Simulation summary

ThGeTe (I4/mmm) was studied in r²SCAN, where its volume equals 27.5 Å³/atom.

Within GGA-PBEsol, TaInSeS (Pmm2) ((1,1) superlattice) is found to have a volume of 21.7 Å³/atom.

In the lab, FeSe2 (Pnnm) shows a volume of 16.61 Å³/atom (diffraction). Within PET-OMat-S+D3(BJ) (machine-learned potential), marcasite-type FeSe2 (Pnnm) is found to have a volume of 16.0 Å³/atom.

As measured, Ta3Sn (Pm-3n) has a volume of 18.36 Å³/atom (diffraction). Within LDA, A15 Ta3Sn is found to have a volume of 17.9 Å³/atom.

Within MACE-MPA-0 (machine-learned potential), ordered InNa0.5Li0.5O (P4/mmm) ((2,2) superlattice) is found to have a volume of 15.4 Å³/atom.

When SiO2 (Fd-3m) is measured, the volume is 15.04 Å³/atom (diffraction). Within r²SCAN, SiO2 (Fd-3m) is found to have a volume of 16.9 Å³/atom.

zirconium tungsten nitride (ZrWN2) (P-6m2) was studied in PW91, where its volume equals 12.9 Å³/atom.

Within GGA-PBE, GaAlNAs (P3m1) is found to have a volume of 17.2 Å³/atom.

Within Stillinger-Weber (force field), Hg2Zn2SeSTe2 (P3m1) (2 + 2 superlattice) is found to have a volume of 27.4 Å³/atom.

Experiment gives MgAu (Pm-3m) a volume of 17.31 Å³/atom (diffraction). Within GGA-PBE, CsCl-type MgAu is found to have a volume of 18.0 Å³/atom.

Within CHGNet 0.3.0 (machine-learned potential), intermetallic LiSc (P4/nmm) ((2,2) superlattice) is found to have a volume of 22.0 Å³/atom.

Experimentally, InBr (Cmcm) has a volume of 32.67 Å³/atom (diffraction). indium bromide (InBr) (Cmcm) was studied in PET-OMat-S+D3(BJ) (machine-learned potential), where its volume equals 31.4 Å³/atom.

Within PET-OMat-S (machine-learned potential), HfNbCN (R3m) is found to have a volume of 11.7 Å³/atom.

Within GGA-PBE, Pd2GeSi (Pmc21) is found to have a volume of 15.8 Å³/atom.

ordered In0.25Al0.75As0.5P0.5 (Amm2) ((1,1) superlattice) was studied in GFN1-xTB (tight binding), where its volume equals 22.6 Å³/atom.

Within GGA-PBE, Ba6PNBi2 (P-3m1) ((1,1) superlattice) is found to have a volume of 39.9 Å³/atom.